{"formula": "Heusler MnFe2Si", "measured": "saturation moment per atom = 0.575 μB (saturation magnetization)", "xc": "DFT (PBE)", "net spin moment [Bohr magnetons per atom]": 0.75}
{"formula": "GdGa2AlO6", "sg": "No. 146", "case": "under uniaxial strain of +1.5% in the [0001] direction, other dimensions fixed", "xc": "DFT (PBEsol)", "net spin moment [Bohr magnetons per atom]": 0.70}
{"formula": "K2LiFeO3", "sg": "No. 67", "xc": "PBE+U", "net spin moment [Bohr magnetons per atom]": 0.00}
{"formula": "Na4TlMnO4", "sg": "No. 31", "xc": "PBE+U", "net spin moment [Bohr magnetons per atom]": 0.40}
{"formula": "Cs2LiCrF6", "sg": "P-3m1", "xc": "PBE+U", "net spin moment [Bohr magnetons per atom]": 0.30}
{"formula": "Rb2Li3MnO4", "sg": "No. 72", "xc": "PBE+U", "net spin moment [Bohr magnetons per atom]": 0.40}
{"formula": "Zr3VN4", "sg": "No. 221", "case": "+0.5% (001) biaxial strain", "xc": "RPBE", "net spin moment [Bohr magnetons per atom]": 0.00}
{"formula": "TaCrMo4N6", "sg": "No. 156", "xc": "DFT (PBE)", "remark": "doubtful", "net spin moment [Bohr magnetons per atom]": 0.11}
{"formula": "Cu2F3", "sg": "No. 167", "case": "at the lattice parameters of Ag2F3", "xc": "DFT (PBEsol)", "net spin moment [Bohr magnetons per atom]": 0.20}
{"formula": "Fe5NiO8", "sg": "No. 166", "case": "+1% (0001) biaxial strain", "xc": "DFT (PBE)", "remark": "not the ground state; doubtful", "net spin moment [Bohr magnetons per atom]": 1.66}
{"formula": "SrMnSbF", "sg": "P4/nmm", "case": "+1.5% biaxial strain in the (001) plane", "xc": "DFT (PBE)", "net spin moment [Bohr magnetons per atom]": 0.00}
{"formula": "FeCo2Ni", "sg": "No. 123", "xc": "DFT (PBE)", "net spin moment [Bohr magnetons per atom]": 1.63}
{"formula": "Sc2MnGeTe5", "sg": "No. 156", "xc": "r2SCAN meta-GGA", "net spin moment [Bohr magnetons per atom]": 0.56}
{"formula": "MoVS2Se2", "sg": "No. 156", "case": "+2.4% (0001) biaxial strain", "xc": "DFT-LDA", "net spin moment [Bohr magnetons per atom]": 0.07}
{"formula": "Mn3SiO5", "sg": "No. 12", "xc": "PBE+U", "net spin moment [Bohr magnetons per atom]": 0.00}
{"formula": "K3CrF7", "sg": "P4/mbm", "xc": "revPBE", "net spin moment [Bohr magnetons per atom]": 0.18}